Computed values

With DFT-PBE, we obtain for CoNiCuSn (P21/m) (+1.5% uniaxial strain along [001]) a density of states within about 0.2 eV of the Fermi level of 0.980 states/eV per atom, a spin polarisation near the Fermi level of -49.90 %, a largest spin moment on one atom of 1.208 μB, an energy relative to the unstrained cell of 1.160 meV/atom and a uniaxial stress, positive in tension of 1.875 GPa.

Calculations on Y₃Pd₄ (R3̄) (+3% uniaxial strain along [0001]) with LAK yield a calculated band gap of 0.00 eV.

Calculations on RuFe₃C₄ (R3) with PET-OMat-S (machine-learned potential) yield a lowest optical phonon at the zone centre (negative if imaginary) of 185.5 cm⁻¹.

With DFT-r2SCAN, we obtain for Sc₂TaNbO₈ (P2) (-0.75% uniaxial strain along [001]) an energy relative to the unstrained cell of 0.470 meV/atom and a uniaxial stress, positive in tension of -1.669 GPa.

Calculations on Mg₄HfTiSe₈ (P222₁) with DFT-r2SCAN yield a calculated band gap of 0.99 eV.

Calculations on Pb₂ZrSnO₆ (P4/mmm) with HSE06@PBE yield a calculated band gap of 3.57 eV.

With SCAN, we obtain for L12 NbCo3 (Pm-3m) (-1% biaxial strain in the (001) plane) a density of states within about 0.2 eV of the Fermi level of 0.704 states/eV per atom and a mean Fermi velocity of 3.024 10⁵ m/s.

With PBE+D3(BJ), we obtain for In2SeS (P-6m2) (remark: without LO-TO splitting) a top optical phonon of 273 cm⁻¹.

Calculations on CSi₂O₆ (C222) (at 12 GPa) with HSE06@PBE yield a calculated band gap of 8.03 eV.

With PW91, we obtain for BaMnSb₂ (I4/mmm) (remark: not the ground state) a density of states within about 0.2 eV of the Fermi level of 0.818 states/eV per atom, a spin polarisation near the Fermi level of -17.25 % and a largest spin moment on one atom of 3.819 μB. Measurements on it find an ordered moment of 3.95 μB (for Mn, at 4 K, by neutron diffraction, on a single crystal).

With DFT-PBEsol, we obtain for Ag (Fm-3m) an elastic constant C44 of 53.74 GPa. Measurements on it find a C44 of 46 GPa (fcc, single crystal).

Calculations on Pb₃STe₂ (I4/mmm) (+0.8% biaxial strain in the (001) plane) with PET-OMat-S (machine-learned potential) yield a volume of 33.2 Å³ per atom.